First-principles data

| compound | symmetry | system | method | volume [Å³/atom] | lab value |
|---|---|---|---|---|---|
| orthorhombic In3N2As | Imm2, #44 | - | SevenNet-l3i5 (machine-learned potential) | 19.7 | - |
| hexagonal ordered W0.25Mo0.75Se2 | P-6m2, #187 | under uniaxial strain of -0.5% in the [1-100] direction | GFN1-xTB (tight binding) | 19.7 | - |
| orthorhombic AuCu3Sn4 | Pmma, #51 | biaxially strained by +1% in the (001) plane | r2SCAN | 20.1 | - |
| monoclinic Sr2InSbN4 | C2/m, #12 | - | PET-MAD-S 1.6+D3(BJ) (machine-learned potential) | 14.3 | - |
| monoclinic Ti2ZrMoSi4 | Pm, #6 | under uniaxial strain of -3% in the [001] direction | PBE | 15.2 | - |
| hexagonal ScHf5 | P-62m, #189 | at 3 gigapascals | PET-MAD-S 1.6 (machine-learned potential) | 21.9 | - |
| trigonal Al6PAs5 | P3m1, #156 | - | PBEsol | 22.5 | - |
| Rb2CdSe2O6 | R-3m | - | MACE-MPA-0 (machine-learned potential) | 18.2 | volume 17.07 Å³/atom (298 K, diffraction) |